Simulation summary

Compound; Symmetry; Case; Functional; Remark; ΔH_f [eV atom⁻¹]; measured
Mo6SnPb; P4/mmm; -; rMS-RPBEl; -; 0.44; -
Pb2TiTaO6; No. 123; -; PBEsol; -; -2.31; -
BaPd2Cd; No. 59; -; SevenNet-l3i5 (machine-learned potential); -; -0.53; -
fluorite-type GeO2; -; -; HSE06; -; -0.90; GeO2 (phase not stated): formation enthalpy = -580 kJ/mol, or -2.004 eV/atom (298 K)
Zr6AgSn; No. 200; -; OFR2; -; -0.24; -
chalcopyrite CdSiAs2; -; -; MS1; -; -0.12; formation enthalpy = -74.5 kJ/mol, or -0.193 eV/atom
CdHg2Te3; No. 22; -; PBEsol; -; -0.07; -
AuSbSe; No. 12; -; PET-OMAD-S (machine-learned potential); -; -0.09; -
ReMn2Ga; Fm-3m; -; BEEF-vdW; -; -0.02; -
ordered In0.4Ga0.4Al0.2Sb; No. 21; -; PBEsol; doubtful: it relaxed to a cell whose proportions differ from the given one's by over 8%; -0.09; -
KLaSn2O6; P4/mmm; -; PBEsol+D3(BJ); doubtful: it includes the strain energy of another functional's geometry; -2.31; -
ScSeCl7; No. 1; -; PET-MAD-S 1.6+D3(BJ) (machine-learned potential); -; -1.31; -
GeAs2O7; No. 176; -; SevenNet-0+D3(BJ) (machine-learned potential); -; -1.30; -
Ti2ZnRh5; No. 139; -; r²SCAN; -; -0.70; -
CoLa2C2; No. 139; -; PBEsol; -; 0.01; -
LaZrPd6; No. 123; -; HSE06; doubtful: it includes the strain energy of another functional's geometry; -1.01; -
YGeTaO6; No. 162; -; rSCAN; doubtful: it includes the strain energy of another functional's geometry; -2.92; -
Co2PdGeSi2; No. 123; -; r²SCAN; -; -0.11; -
FeCo2Ni5; No. 65; -; SevenNet-0 (machine-learned potential); -; 0.01; -
Mo5Ru3Ni2; No. 8; -; HSE06; -; 0.20; -
BaAl2B2O7; No. 63; -; SevenNet-l3i5 (machine-learned potential); -; -2.84; -
Sc4ZnAuAg6; I4mm; -; r²SCAN+rVV10+SOC; -; -0.39; -
Hf2FeN; No. 194; -; PBEsol; -; -0.93; -
Pb3Hg2S4Se; No. 160; -; r²SCAN; doubtful: it includes the strain energy of another functional's geometry; -0.43; -
Cu2CdGeTe4; No. 82; -; PBEsol; -; -0.12; -
IrCo6Pt5; No. 65; -; PBEsol; -; -0.03; -
Pb3SnS2Se2; No. 25; -; r²SCAN; -; -0.60; -
NdIrAs; No. 109; -; PBEsol; -; -0.94; -
cubic Laves phase ScCo2; -; spin-polarized, FM; LDA; doubtful: it includes the strain energy of another functional's geometry; -0.39; ScCo2 (Fd-3m): formation enthalpy = -97.5 kJ/mol (give or take 0.022, by direct synthesis calorimetry)
Mg2SO4; No. 13; -; r²SCAN+D3(BJ); -; -1.70; -
HfVSb; No. 139; -; PBEsol; -; -0.38; -
Mg2BeZn2Te5; I-4m2; -; PET-MAD-S 1.6 (machine-learned potential); -; -0.74; -